Calculated properties

- Co5CuPt2 (P3m1), (0001) plane strained biaxially by +1%: r²SCAN density of states within about 0.2 eV of the Fermi level 0.817 states/eV per atom, spin polarisation near the Fermi level -64.95 %, largest spin moment on one atom 2.075 μB
- antifluorite Na2S (Fm-3m), +1.6% biaxial strain in the (001) plane: PET-OMat-S (machine-learned potential) energy relative to the unstrained cell 2.163 meV/atom, mean in-plane stress, positive in tension 0.886 GPa
- O5Se2Y2Zr2 (I4/mmm), at a pressure of 4 GPa: r²SCAN volume 17 Å³/atom
- 2H-SZn: GGA-PBEsol hole mass (harmonic mean over directions) 0.438 m_e [measured: hole mass = 0.49 m_e (in the basal plane, top)]
- NbVSi2 (Pmmm): r²SCAN formation energy -0.3 eV/atom
- InAl2As3 (P3m1), on the lattice of GaAl2As3: GGA-PBEsol shear modulus (Hill average) 33.56 GPa, Young's modulus (Hill average) 89.52 GPa, elastic constant C11 142.1 GPa, elastic constant C12 67.09 GPa, elastic constant C13 59.09 GPa
- B2 MgY (Pm-3m): LDA density of states within about 0.2 eV of the Fermi level 1.220 states/eV per atom, mean Fermi velocity 2.949 10⁵ m/s, shear modulus (Hill average) 24.90 GPa, Young's modulus (Hill average) 63.43 GPa, elastic constant C11 60.15 GPa, elastic constant C12 40.03 GPa [measured: shear modulus = 26.8 GPa (Voigt average from measured stiffnesses), C11 = 53.3 GPa, C12 = 36.4 GPa]
- Ga2Te5 (I4/m): GGA-PBEsol lowest optical phonon at the zone centre (negative if imaginary) 60.73 cm⁻¹